Computed values

compound & symmetry & case & theory & remark & result & measured \\
\hline
NiAgCu$_4$Al$_2$ & R3m, no. 160 & under uniaxial strain of +0.8% in the [11$\bar{2}$0] direction & DFT (PBEsol) & - & D(E) averaged from about 0.2 eV below to about 0.2 eV above E$_F$ 0.307 states/eV per atom; strain energy per atom 0.080 meV atom⁻¹; longitudinal stress in uniaxial tension (+) or compression (−) 0.444 GPa & - \\
NiHg & Pm$\bar{3}$m, no. 221 & - & LAK & - & D(E) averaged from about 0.2 eV below to about 0.2 eV above E$_F$ 0.653 states/eV per atom; ⟨v$_F$⟩ 5.207 10⁵ m/s & - \\
L12 TiPt$_3$ & - & biaxial ε$_∥$ = +1%, (110) plane & WC & doubtful: the k-mesh, or the interpolation on it, may be too coarse & D(E) averaged from about 0.2 eV below to about 0.2 eV above E$_F$ 0.365 states/eV per atom & - \\
NiAgCu2 & P2 & - & DFT (PBE) & - & D(E) averaged from about 0.2 eV below to about 0.2 eV above E$_F$ 0.511 states/eV per atom & - \\
vanadium monocarbide & Fm$\bar{3}$m, no. 225 & cell parameters taken from TiC & DFT (PBEsol) & - & D(E) averaged from about 0.2 eV below to about 0.2 eV above E$_F$ 0.661 states/eV per atom; ⟨v$_F$⟩ 4.130 10⁵ m/s; modulus of rigidity (Hill average) 157.6 GPa; isotropic Young's modulus in the Voigt–Reuss–Hill (VRH) scheme 369.9 GPa; elastic tensor component C$_{11}$ 386.6 GPa; elastic tensor component C$_{12}$ 90.10 GPa & unstrained VC (Fm-3m): shear modulus = 163 GPa (polycrystal, 298 K), Young's modulus = 430 GPa (polycrystal, ultrasonic) \\
HfTaSe$_4$ & C2/m, no. 12 & biaxial ε$_∥$ = -3%, (001) plane & DFT-LDA & - & D(E) averaged from about 0.2 eV below to about 0.2 eV above E$_F$ 0.365 states/eV per atom & - \\
ordered Ta$_{0.5}$Nb$_{0.5}$C & P3m1, no. 156 & cell parameters taken from TaNbN$_2$ & DFT (PBEsol) & - & D(E) averaged from about 0.2 eV below to about 0.2 eV above E$_F$ 0.652 states/eV per atom; ⟨v$_F$⟩ 3.957 10⁵ m/s & - \\
rammelsbergite (nickel diarsenide) & Pnnm, no. 58 & - & AM05 & - & D(E) averaged from about 0.2 eV below to about 0.2 eV above E$_F$ 0.391 states/eV per atom & - \\
CsCl-type AlCo & - & - & DFT (PBEsol) & doubtful: the average over energy may be far from the value at the Fermi level itself, and can even change the other way & D(E) averaged from about 0.2 eV below to about 0.2 eV above E$_F$ 0.500 states/eV per atom & - \\
CoTiSn & P63/mmc & +1.5% biaxial strain in the (10-10) plane, other dimensions held & DFT (PBE) & - & D(E) averaged from about 0.2 eV below to about 0.2 eV above E$_F$ 0.941 states/eV per atom; strain energy per atom 5.833 meV atom⁻¹; half-trace of the in-plane stress tensor (compression negative) 4.126 GPa & - \\
α-zirconium & - & - & vdW-DF2 & - & D(E) averaged from about 0.2 eV below to about 0.2 eV above E$_F$ 1.066 states/eV per atom & - \\
PdNi & P$\bar{6}$m2, no. 187 & - & DFT (PBEsol) & - & D(E) averaged from about 0.2 eV below to about 0.2 eV above E$_F$ 1.997 states/eV per atom; ⟨v$_F$⟩ 2.024 10⁵ m/s; spin polarisation of the electronic states near the Fermi level -83.15 %; maximum site-projected spin moment 0.875 μ_B & - \\
Hf$_3$CN$_2$ & Immm, no. 71 & cell parameters taken from Nb$_3$CN$_2$ & LAK & - & D(E) averaged from about 0.2 eV below to about 0.2 eV above E$_F$ 0.222 states/eV per atom & - \\
KLaNb$_2$O$_6$ & P4/mmm, no. 123 & strained +5.4% in shear between [001] and [100] & DFT (PBE) & - & D(E) averaged from about 0.2 eV below to about 0.2 eV above E$_F$ 0.297 states/eV per atom; strain energy per atom 7.563 meV atom⁻¹; τ 3.429 GPa & - \\
ThCr2Si2-type BaRh$_2$As$_2$ & - & - & r2SCAN meta-GGA & - & D(E) averaged from about 0.2 eV below to about 0.2 eV above E$_F$ 0.609 states/eV per atom & - \\
Sc$_2$AgTiN$_4$ & P$\bar{6}$m2, no. 187 & - & vdW-DF-C09 & - & D(E) averaged from about 0.2 eV below to about 0.2 eV above E$_F$ 0.197 states/eV per atom & - \\
TiCu & P-6m2 & - & DFT (PBE) & - & D(E) averaged from about 0.2 eV below to about 0.2 eV above E$_F$ 1.191 states/eV per atom; ⟨v$_F$⟩ 2.733 10⁵ m/s & - \\
Sr$_2$TiNbO$_6$ & P4/mmm, no. 123 & under uniaxial strain of +1.6% in the [110] direction & LDA+U & - & D(E) averaged from about 0.2 eV below to about 0.2 eV above E$_F$ 0.197 states/eV per atom & - \\
TiMoSe2Te2 & - & sheet & r2SCAN meta-GGA & - & D(E) averaged from about 0.2 eV below to about 0.2 eV above E$_F$ 0.465 states/eV per atom & - \\
Co2PtPd & Pmmm & - & DFT (PBE) & - & D(E) averaged from about 0.2 eV below to about 0.2 eV above E$_F$ 1.198 states/eV per atom; ⟨v$_F$⟩ 2.901 10⁵ m/s; spin polarisation of the electronic states near the Fermi level -70.68 %; maximum site-projected spin moment 1.907 μ_B & - \\
FeNiBP & Pm & at 6 GPa & DFT (PBEsol) & - & D(E) averaged from about 0.2 eV below to about 0.2 eV above E$_F$ 0.558 states/eV per atom & - \\
LiPt$_2$CuO$_6$ & R32, no. 155 & - & AM05 & - & D(E) averaged from about 0.2 eV below to about 0.2 eV above E$_F$ 0.796 states/eV per atom; maximum site-projected spin moment 0.000 μ_B & - \\
Ta2Nb2WC5 & R-3m & +1% biaxial strain in the (0001) plane & DFT (PBEsol) & doubtful: the k-mesh, or the interpolation on it, may be too coarse & D(E) averaged from about 0.2 eV below to about 0.2 eV above E$_F$ 0.376 states/eV per atom & - \\
TiVC$_2$ & R$\bar{3}$m, no. 166 & - & WC & - & D(E) averaged from about 0.2 eV below to about 0.2 eV above E$_F$ 0.404 states/eV per atom; ⟨v$_F$⟩ 4.190 10⁵ m/s & - \\
In$_3$Te$_2$S & P$\bar{3}$m1, no. 164 & biaxial ε$_∥$ = +0.75%, (0001) plane & DFT (PBE) & - & D(E) averaged from about 0.2 eV below to about 0.2 eV above E$_F$ 0.455 states/eV per atom; strain energy per atom 0.642 meV atom⁻¹; half-trace of the in-plane stress tensor (compression negative) 0.429 GPa & - \\
ordered FeS$_{0.5}$Se$_{0.5}$ & P4mm, no. 99 & - & PBE+D3(BJ) & doubtful & D(E) averaged from about 0.2 eV below to about 0.2 eV above E$_F$ 0.624 states/eV per atom; ⟨v$_F$⟩ 2.757 10⁵ m/s & - \\
L12 Pd3Au & Pm-3m & - & PW91 & - & D(E) averaged from about 0.2 eV below to about 0.2 eV above E$_F$ 1.318 states/eV per atom & - \\
Ba2VNbO6 & P4/mmm & - & DFT (PBE) & - & D(E) averaged from about 0.2 eV below to about 0.2 eV above E$_F$ 0.287 states/eV per atom; spin polarisation of the electronic states near the Fermi level 46.17 % & - \\
Sc$_2$Hf$_3$C$_4$N & R3m, no. 160 & - & PW91 & - & D(E) averaged from about 0.2 eV below to about 0.2 eV above E$_F$ 0.266 states/eV per atom & - \\
Nb$_2$CN & Pmmn, no. 59 & under uniaxial strain of -1% in the [001] direction & r2SCAN meta-GGA & - & D(E) averaged from about 0.2 eV below to about 0.2 eV above E$_F$ 0.396 states/eV per atom & - \\
WPtSe$_4$ & P3m1, no. 156 & cell parameters taken from WSnSe$_4$ & r²SCAN+rVV10 & - & D(E) averaged from about 0.2 eV below to about 0.2 eV above E$_F$ 0.200 states/eV per atom & - \\
KCuNbN2 & P-4m2 & - & PW91 & - & D(E) averaged from about 0.2 eV below to about 0.2 eV above E$_F$ 0.529 states/eV per atom & - \\